First-principles data

Crystal & Space group & experiment & Theory & Volume [Å³ per atom] \\
\hline
zirconium platinum silicide (ZrPtSi$_{2}$) & Cmcm & - & r2SCAN & 16.4 \\
intermetallic IrRh$_{3}$ & I4/mmm & - & PET-MAD-S 1.6 (machine-learned potential) & 13.8 \\
strontium palladium aluminum germanide (Sr$_{3}$PdAl$_{3}$Ge$_{2}$) & P-62m & - & r2SCAN & 23.1 \\
rubidium sodium gold antimonide (RbNa$_{2}$Au$_{3}$Sb$_{2}$) & R-3m & - & HSE06 & 27.8 \\
BaSrAl4Ge4 & Cmmm & - & SOGGA11 & 24.3 \\
rock-salt KCl & Fm-3m & volume = 30.94 Å³/atom (diffraction) & LAK & 30.2 \\
ordered Sc$_{3}$AsSe$_{0.5}$S$_{1.5}$ & C2 & - & PET-OMAD-S (machine-learned potential) & 18.4 \\
magnesium scandium copper germanide (Mg$_{3}$Sc$_{3}$CuGe$_{2}$) & P-62m & - & PBEsol & 18.6 \\